First-principles data

compound  symmetry  case  measured  functional  remark  result
ferroelectric lithium tantalate  -  -1% uniaxial strain along [1-100]  unstrained LiTaO3 (R3c): band gap = 4.64 eV (optical absorption edge)  TASK  -  computed band-gap energy 4.88 eV
triclinic indium hafnium lead oxide (In₄Hf₂PbO₁₂)  P1  -  -  PBEsol  -  electron effective mass 0.27 m0
trigonal Sn₄WS₈Se₂  P3m1  -  -  HSE06  -  computed band-gap energy 0.00 eV
rhombohedral lanthanum cobalt hydride (LaCoH₆)  R3̄m  -  -  PBEsol+SOC  doubtful  hole effective mass m_h* harmonically averaged over directions 4.532 m0
SrCa2Sn4  Immm  -  -  PBEsol  -  bulk modulus 38 GPa
WMo2S2Te4  P3m1  +2% uniaxial strain along [11-20], other dimensions held  -  r2SCAN+D3(BJ)  -  computed band-gap energy 0.00 eV
Pb2GeO4  I4/mmm  -  -  LDA  without LO-TO splitting  highest phonon wavenumber at q = 0 (without LO–TO splitting) 629 cm^-1
trigonal intermetallic Ag₂Al₃  P3̄m1  -  -  PBEsol  -  DOS near E_F (about ±0.2 eV) 0.316 states/eV per atom
rhombohedral lithium scandium bismuth oxide (LiSc₂BiO₆)  R3  R3 order with 100% unlike pairs  -  HSE06  -  computed band-gap energy 3.73 eV
trigonal Mn₂N (dimanganese nitride)  P3̄1m  spins up-up-down  Mn2N (orthorhombic, Pbcn): ordered moment = 1.6 μB (for Mn, 120 K)  r²SCAN  -  DOS near E_F (about ±0.2 eV) 0.531 states/eV per atom; spin polarization ratio near the Fermi energy 6.78 %; highest spin magnetic moment among all atomic sites 2.971 Bohr magnetons
PbRuO3  P21/m  -  -  HSE06+D3  -  computed band-gap energy 1.14 eV
orthorhombic barium nickel phosphide (Ba₂Ni₃P₃)  Immm  -  -  PBEsol  -  volume per atom 19.7 Å^3/atom
trigonal intermetallic Hg₇Ag₂  P3̄1m  -  -  BEEF-vdW  doubtful: it relaxed to a cell whose proportions differ from the given one's by over 8%  enthalpy of formation 0.19 eV per atom
rhombohedral AgKC₂N₂  R3̄m  -3% uniaxial strain along [1-100]  -  PBEsol  doubtful  hole effective mass m_h* harmonically averaged over directions 2.512 m0
rhombohedral zinc gallium tin oxide (ZnGa₂SnO₆)  R3  +2% uniaxial strain along [11-20]  -  PET-MAD-S 1.6 (machine-learned potential)  -  strain energy 3.080 meV/atom; longitudinal stress in uniaxial tension (+) or compression (−) 4.771 GPa
NbWGe2Si2  C2/m  at 2.5 GPa  -  AM05  -  DOS near E_F (about ±0.2 eV) 0.258 states/eV per atom